PBE predicts that Fe₄In₂LaNi₅ (No. 127) has a volume of 14.6 Å³/atom.

rigid-ion Morse (force field) predicts that hexagonal Gd₂O₃ (-1% strain applied along the [112̄0] axis) has a volume of 14.9 Å³/atom. When unstrained Gd2O3 (Ia-3) is measured, the volume is 15.70 Å³/atom (diffraction).